DFT results

orthorhombic Sc4GeTe3 (No. 65), Immm site ordering, fraction of unlike pairs = 42% | r2SCAN meta-GGA | calculated energy band gap 0.00 eV
Heusler TiRu2Al | LAK | formation energy per atom -0.87 eV atom⁻¹
trigonal Nb3Al2Mo4 (No. 164) | SCAN | near-Fermi-level density of states (DOS, window half-width ≈ 0.2 eV) 0.574 states/eV per atom
tetragonal La2Ag3Al4Ge (No. 115) | PET-OMat-S (machine-learned potential) | C44 14.88 GPa | Poisson's ratio (Hill) 0.369 | polycrystalline longitudinal elastic wave velocity vl 4.139 km s⁻¹ | polycrystalline shear wave velocity 1.885 km s⁻¹ | elastic-constant Debye temperature TD 228.0 K
tetragonal Ti3Pd4 (No. 139) | WC | near-Fermi-level density of states (DOS, window half-width ≈ 0.2 eV) 0.977 states/eV per atom
C15 ScAl2 (Fd-3m) | GGA-PBEsol | ρ_calc 3.082 g/cc | mean distance to the closest neighbouring atom 2.814 Å | unit-cell edge length a 7.527 Å | mean Sc-site bond distance (CN = 16) 3.155 Å [lab value: density = 3.017 g/cm³ (X-ray density), a = 7.58 Å (Cu2Mg type)]
InAl6P7 (R3m), +1% uniaxial strain along [11-20] | GGA-PBEsol | directional harmonic mean hole mass ⟨1/mh*⟩⁻¹ 0.396 m_0 | elastic strain energy 0.743 meV per atom | σ (uniaxial, tension positive) 1.140 GPa
monoclinic AsOF (No. 9), at 2 gigapascals | MACE-MPA-0+D3(BJ) (machine-learned potential) (remark: doubtful: it relaxed to a cell whose proportions differ from the given one's by over 8%) | V/N 15.9 Å^3/atom
rhombohedral BeMg3S2Se2 (No. 160) | r2SCAN meta-GGA | V/N 22.1 Å^3/atom
orthorhombic Ti3Sn (No. 63) | optPBE-vdW (remark: doubtful: it includes the strain energy of another functional's geometry) | formation energy per atom -0.28 eV atom⁻¹
tetragonal CeIrAl4Si2 (No. 123) | mBEEF | magnetization M 0.14 μB/atom
CdI2 (cadmium iodide), 2D form | HSE06 hybrid DFT | electron affinity (EA) 3.78 eV
triclinic Au4B4TeSSe6 (No. 1) | r2SCAN meta-GGA | formation energy per atom -0.01 eV atom⁻¹
hexagonal YCo5 (No. 191), uniaxial [11-20] strain of -1% | GGA-PBEsol | V/N 13.1 Å^3/atom [lab value: unstrained YCo5 (P6/mmm): volume = 14.06 Å³/atom (diffraction)]
RuCuCo2Al4 (I4/mmm) | BLYP | near-Fermi-level density of states (DOS, window half-width ≈ 0.2 eV) 0.376 states/eV per atom
Nb6GaCo (Pm-3) | GGA-PBEsol | R at 589 nm 65.40 % | real refractive index (589 nm) 2.832 | optical extinction coefficient at a wavelength of 589 nm 4.249 | real refractive index (193 nm) 1.423 | optical extinction coefficient at a wavelength of 193 nm 2.766
orthorhombic WAu5 (No. 65) | GGA-PBEsol | near-Fermi-level density of states (DOS, window half-width ≈ 0.2 eV) 0.807 states/eV per atom
tetragonal VW4Ge3 (No. 140), -1.5% (001) biaxial strain | SevenNet-0 (machine-learned potential) | elastic strain energy 6.232 meV per atom | ⟨σ∥⟩ (tension positive) -4.409 GPa
orthorhombic ZnHfO3 (No. 62) | r2SCAN meta-GGA | ρ_calc 8.644 g/cc | mean distance to the closest neighbouring atom 2.021 Å | unit-cell edge length a 5.392 Å | b-axis lattice constant 7.836 Å | c lattice constant 5.308 Å | mean Hf-site bond distance (CN = 6) 2.079 Å
tetragonal BaNa4Y4 (No. 139) | r2SCAN meta-GGA | near-Fermi-level density of states (DOS, window half-width ≈ 0.2 eV) 1.115 states/eV per atom | C11 42.67 GPa | C12 -0.15 GPa | C13 12.59 GPa | C33 34.62 GPa | C44 10.57 GPa
monoclinic In3Ga2P2Sb3 (No. 5) | evGW0@r²SCAN | calculated energy band gap 0.96 eV
rhombohedral Ca2Au3P (No. 166) | MS0 | near-Fermi-level density of states (DOS, window half-width ≈ 0.2 eV) 0.431 states/eV per atom
monoclinic Hg2TlAlCl4 (No. 8) | HSE06 hybrid DFT | calculated lowest direct bandgap 2.138 eV
ZnCdTe2 (P-4m2), -3% uniaxial strain along [110] | HSE06 hybrid DFT | calculated lowest direct bandgap 1.691 eV
Cd2InVAs4 (I-4), +1.5% biaxial strain in the (001) plane | HSE03 | V/N 26.7 Å^3/atom
tetragonal Ta4VFe3 (No. 139) | GGA-PBEsol | V/N 14.1 Å^3/atom
Y4FeRuCo2 (Pm), +0.75% biaxial strain in the (010) plane | GGA-PBEsol | maximum first-shell bond length around iron 2.195 Å | perpendicular strain ε⊥ along the (010) normal -0.689 %
C6H2Cl2N2O (P212121) | r²SCAN+D3(BJ) | me* 4.50 m_0
trigonal Sr3Fe2PbO9 (No. 164) | r2SCAN meta-GGA | V/N 12.5 Å^3/atom
C10H6S2 (P-1), at 0.5 GPa | HSE06+D3 | calculated energy band gap 3.27 eV
Ce2Ir3PdSi4 (P-4m2) | GGA-PBEsol | polycrystalline shear wave velocity 2.348 km s⁻¹ | elastic-constant Debye temperature TD 306.7 K
orthorhombic Ru2In3Pb (No. 47) | GGA-PBEsol | near-Fermi-level density of states (DOS, window half-width ≈ 0.4 eV) 0.592 states/eV per atom | energy difference ΔE with respect to the Fmmm ordered configuration 0.441 meV per atom